We ran r2SCAN+rVV10 on lanthanum zinc arsenide (LaZn3As3) [Pnma, No. 62] (remark: another defect is cheaper) and found that its energy of the cheapest swap of two unlike atoms is 2.57 eV.

When sodium barium indium oxide (NaBa2InO4) [P4/mmm, No. 123] is calculated with r²SCAN, the formation energy is -2.1 eV per atom.

We ran r2SCAN with independent particles and HSE06's gap on ordered Cd0.8Zn0.2S [R3m, No. 160] (gap: HSE06, wavelength: 589, thickness: 500) and found that its spread of the onset of absorption between polarisations is 0.09 eV, its absorption coefficient at 589 nm is 0.00 per μm, its limiting solar efficiency of a film 500 nm thick is 17.1 % and its electronic permittivity by independent particles is 5.26.

When Al2SiS [I-42d, No. 122] is calculated with HSE, the computed least direct gap is 2.14 eV, the density is 2.19 g/cm³ and the energy above competing phases is 72 meV/atom.

When the (21-30) facet of Nd-Ni-Al compound NdNiAl [P-62m, No. 189] (spin-paired calculation) is calculated with r²SCAN, the surface energy is 1.4 J/m².

When L12 titanium trialuminide (compare: structure) is calculated with LDA, the volume in LDA is 14.96 Å³ per atom and the formation energy in LDA is -0.388 eV per atom. When TiAl3 (I4/mmm) is measured, the formation enthalpy is -0.369 eV/atom.

We ran r2SCAN+rVV10, against HSE06's band edges on Cu replacing Mg in Mg2CdSeS2 [Cmc2_1, No. 36] and found that its defect's donor level, below the conduction-band bottom is 2.99 eV, its defect's acceptor level, above the valence-band top is 1.59 eV and its defect's deepest level, from the nearer band edge is 1.59 eV.

We ran HSE on In2S3 [P61] and found that its computed least direct gap is 2.80 eV, its computed band gap with spin-orbit coupling is 2.77 eV, its density is 4.01 g/cm³ and its energy above competing phases is 5 meV/atom. In the lab, In2S3 (β, I41/amd) shows a smallest direct gap of 2.03 eV (300 K, optical), a band gap of 2.1 eV (indirect) and a density of 4.63 g/cm³ (300 K).

When sodium nickel oxide (Na2Ni7O14) [P-1, No. 2] is calculated with r2SCANh, the formation energy is -1.1 eV per atom.

When the (100) facet of Zr2Ru5SiB2 [P4/mbm, No. 127] is calculated with r²SCAN, the surface energy is 2.8 J/m².

When titanium nitride (Ti6N5) [C2/m, No. 12] is calculated with GGA-PBEsol, the bulk modulus is 250 GPa.

When the Sc-Ru compound Sc5Ru3 [P6_3/mcm, No. 193] is calculated with r²SCAN, the net magnetic moment is 0.0 μB per atom.

We ran r²SCAN on the Mg interstitial in copper gallium oxide (CuGa5O8) [F-43m, No. 216] (remark: with one Ga atom pushed out of its site) and found that its voltage for one added Mg atom is -0.12 V and its volume that one added Mg atom takes up is 20.4 Å³.

We ran HSE06 with spin-orbit coupling on 2H-tungsten diselenide and found that its computed band gap is 1.4 eV. Experimentally, it has a band gap of 1.2 eV (n-type).

When TlPdF6 [P-1] is calculated with r2SCAN+rVV10, the volume is 14 Å³ per atom.

When rubidium lithium scandium chloride (Rb2LiScCl6) [Fm-3m, No. 225] is calculated with r2SCAN+rVV10, the bulk modulus is 29 GPa.

We ran r²SCAN on LuPdAl [Imma] and found that its formation energy is -0.9 eV per atom.

When Lu3TaO7 [C2221] is calculated with r²SCAN, the computed band gap is 3.8 eV.

When Ag2CdSiTe4 [I-42m, No. 121] (spin-paired calculation) is calculated with r2SCAN+rVV10, the volume is 31 Å³ per atom.

We ran r²SCAN on the (001) facet of manganese niobium sulfide (Mn2NbS6) [C2/m, No. 12] and found that its surface energy is 0.0 J/m².

When the Zr-Co-Bi compound Zr6CoBi2 [P-62m, No. 189] is calculated with r²SCAN, the computed band gap is 0.0 eV.

When U [Cmcm] is calculated with r²SCAN, the volume is 20 Å³ per atom. Experiment gives it a volume of 20.58 Å³/atom (diffraction).

We ran r²SCAN on the (30-31) facet of Sr-Pt-Al compound SrPt3Al2 [P6/mmm, No. 191] and found that its surface energy is 1.4 J/m².

We ran r2SCAN+rVV10 on Ag8ZrTe6 [R-3] and found that its shear modulus is 19 GPa and its Young's modulus is 49 GPa.